K2PdS2(100) surface (Immm), 7.2-Å-thick slab / HSE06 / calculated energy band gap: 1.2 eV
Ta5VPt2 (P-4m2) / r2SCAN / mean atomic volume: 17 Å3/atom
Sb2SeTe2 (P2/m), nanosheet, number of layers: 1 / SG4 / IP: 5.0 eV
CeRu4Sn6 (I-42m), (001) surface, 14.6 Å film / HSE06 / work function φ: 4.8 eV
AgAlS2 (P3m1), Ga substituting for Ag, 1 in 9 / HSE06 / calculated largest spacing between adjacent energy levels near the Fermi level: 2.155 eV / calculated HOMO-LUMO gap: 2.155 eV [experimental value: undoped AgAlS2 (chalcopyrite, I-42d): band gap = 3.13 eV]
VNi2Te3 (P21/m), nanosheet, number of layers: 1 / r2SCAN (remark: doubtful: it includes the strain energy of another functional's geometry) / formation energy per atom: -0.3 eV/atom
TiCo6Al5 (Cmmm) / r2SCAN / unit cell dimension a: 4.017 angstrom / cell length b: 12.06 angstrom / unit cell dimension c: 5.706 angstrom
Hf5Mn4Ga(110) surface (P4/mmm), 4.5-Å-thick slab / HISS / net magnetization: 1.1 μ_B/atom
orthorhombic InS (Pnnm), Ga substituting for S, 1 in 16 / HSE06 (remark: doubtful) / calculated largest spacing between adjacent energy levels near the Fermi level: 0.237 eV / calculated HOMO-LUMO gap: 0.000 eV [experimental value: undoped InS (orthorhombic, Pnnm): band gap = 2.11 eV (single crystal, 10 K, optical absorption)]
UNI (P4/nmm), nanosheet, number of layers: 1 / rVV10+SOC (remark: doubtful) / work function φ: 4.4 eV
BaSr2O (Fd-3m), point defect O_i^{0}, relative to the pure elements, supercell of 32 atoms / PBEsol (remark: doubtful) / E_form: -5.2 eV
Zn2GeTe4 (I-42m), point defect V_Te^{0}, 35-atom simulation cell / r²SCAN50 / calculated largest spacing between adjacent energy levels near the Fermi level: 3.390 eV / calculated HOMO-LUMO gap: 3.390 eV